HSE06 hybrid DFT gives BaPd2Sn (R-3m) a volume of 26.1 Å³ per atom.
HSE06 hybrid DFT predicts that Al4BAs3Sb2 (R3m) (at 2 GPa) has a volume of 23.0 Å³ per atom.
r2SCAN meta-GGA gives WRu2Pt (P4/mmm) a resistivity times mean free path, ρλ (in the basal plane) of 10.23 10⁻¹⁶ Ω m² and a resistivity times mean free path, ρλ (along c) of 12.57 10⁻¹⁶ Ω m².
BLYP predicts that Sc2AgGa3 (Pmm2) has a density of states within about 0.2 eV of the Fermi level of 0.614 states/eV per atom.
r2SCAN meta-GGA predicts that CuBiW2O8 (P1) ((001)-plane biaxial strain: -1%) has an energy relative to the unstrained cell of 1.587 meV/atom and a mean in-plane stress, positive in tension of -1.909 GPa.
PBEsol+SOC predicts that PbCd2STe2 (P3m1) has a formation energy of -0.33 eV per atom.
r2SCAN meta-GGA gives α-cristobalite SiO2 (P41212) (+2% biaxial strain in the (100) plane) a volume of 15.0 Å³ per atom. In the lab, unstrained SiO2 (P41212) shows a volume of 14.27 Å³/atom (diffraction).
HSE06 hybrid DFT predicts that Cd2Mn5Te7 (R3m) (on the lattice of Cd2Zn5Te7) has a magnetic moment of 1.79 μB per atom.
DFT (PBEsol) gives MgAgP (P4/nmm) an elastic constant C44 of 39.23 GPa, a Poisson's ratio (Hill average) of 0.319, a longitudinal speed of sound in a polycrystal of 5.104 km/s, a transverse speed of sound in a polycrystal of 2.632 km/s and an elastic Debye temperature of 339.2 K.
DFT (PBEsol) gives CsScC2S6 (R-3) (using the CsAlC2S6 cell parameters) a calculated smallest direct gap of 1.142 eV.
HSE06 hybrid DFT predicts that CaScCu2Ga2 (P-3m1) has a lowest optical phonon at the zone centre (negative if imaginary) of 92.13 cm⁻¹.
HSE06 hybrid DFT gives ordered MgSnSe1.5Te0.5 (Cm) ((100)-plane biaxial strain: -2%) a calculated band gap of 0.60 eV.
DFT-LDA predicts that PdPt2Sb2 (R-3m) has a calculated band gap of 0.00 eV.
HSE06 hybrid DFT predicts that TaNbCN (P63mc) has a lowest optical phonon at the zone centre (negative if imaginary) of 83.87 cm⁻¹.
HSE06 hybrid DFT predicts that KGaGeSe2S2 (C2) has a calculated band gap of 3.35 eV.
DFT-LDA gives Cu2CdSnSe2S2 (Fmm2) (remark: doubtful: the gap is so narrow that the bands may be crossed or inverted) a calculated band gap of 0.03 eV.
DFT-LDA gives ZrGe2S5Te (Cm) an energy of mixing from Ge3S5Te and Zr3S5Te in the P31m structure of 66.37 meV/atom and a highest zone-centre vibration of the computed cell of 370.8 cm⁻¹.
r2SCAN meta-GGA gives SrMgZn2Ga (Imm2) a lattice constant a of 4.380 Å, a lattice constant b of 4.456 Å, a lattice constant c of 11.21 Å, a density of 4.742 g/cm³ and a mean distance to the nearest neighbour of 2.757 Å.
GAM predicts that NiAs-type IrSn (P63/mmc) (at p = 3 GPa) has a volume of 19.8 Å³ per atom. Experiment gives IrSn (P63/mmc) at ambient pressure a volume of 19.05 Å³/atom (diffraction).
DFT (PBEsol) gives NaAgF6 (R-3) (+2% uniaxial strain parallel to [1-100]) (remark: without LO-TO splitting) a highest zone-center phonon of 622 cm⁻¹.
PET-OMAD-S (machine-learned potential) predicts that SrAsH (P21/m) has a volume of 21.3 Å³ per atom.
PET-MAD-S 1.6 (machine-learned potential) predicts that BaScSiF (P4/nmm) has an elastic constant C44 of 21.51 GPa, a Poisson's ratio (Hill average) of 0.269, a longitudinal speed of sound in a polycrystal of 4.601 km/s, a transverse speed of sound in a polycrystal of 2.586 km/s and an elastic Debye temperature of 291.1 K.
MACE-MPA-0 (machine-learned potential) gives MgZrIrCo (F-43m) (+3% biaxial strain in the (110) plane, other dimensions held) an energy relative to the unstrained cell of 26.25 meV/atom and a mean in-plane stress, positive in tension of 8.098 GPa.
DFT-LDA gives MoAlSb (I4mm) a volume of 16.5 Å³ per atom.